Computed values

With SOGGA11, we obtain for orthorhombic Zr4W4Al3Ga (space group #38) a ΔH_f of -0.28 eV per atom.
Calculations on rhombohedral GaAlO3 (space group #148) with r2SCAN meta-GGA yield a ΔH_f of -2.69 eV per atom.
With BEEF-vdW, we obtain for orthorhombic La4Pt2Cu3Ag3 (space group #42) (remark: doubtful: it relaxed to a cell whose proportions differ from the given one's by over 8%) a ΔH_f of -0.51 eV per atom.
Experiment gives LiAlO2 (P41212) a formation enthalpy of -1190 kJ/mol (298 K, Kubaschewski's thermochemical tables). Calculations on orthorhombic beta-lithium aluminum oxide with r2SCAN+D3(BJ) (remark: doubtful: it includes the strain energy of another functional's geometry) yield a ΔH_f of -3.05 eV per atom.
With DFT-LDA, we obtain for trigonal InAl3As2P2 (space group #156) a ΔH_f of -0.45 eV per atom.
Calculations on tetragonal BaPd2P4 (space group #139) with r2SCAN-L yield a ΔH_f of -0.69 eV per atom.
With optB88-vdW, we obtain for trigonal Ga3AlSbAs3 (space group #156) a ΔH_f of -0.33 eV per atom.
With r2SCAN-L, we obtain for NbVWSi6 (space group Fmm2) (remark: doubtful: it includes the strain energy of another functional's geometry) a ΔH_f of -0.26 eV per atom.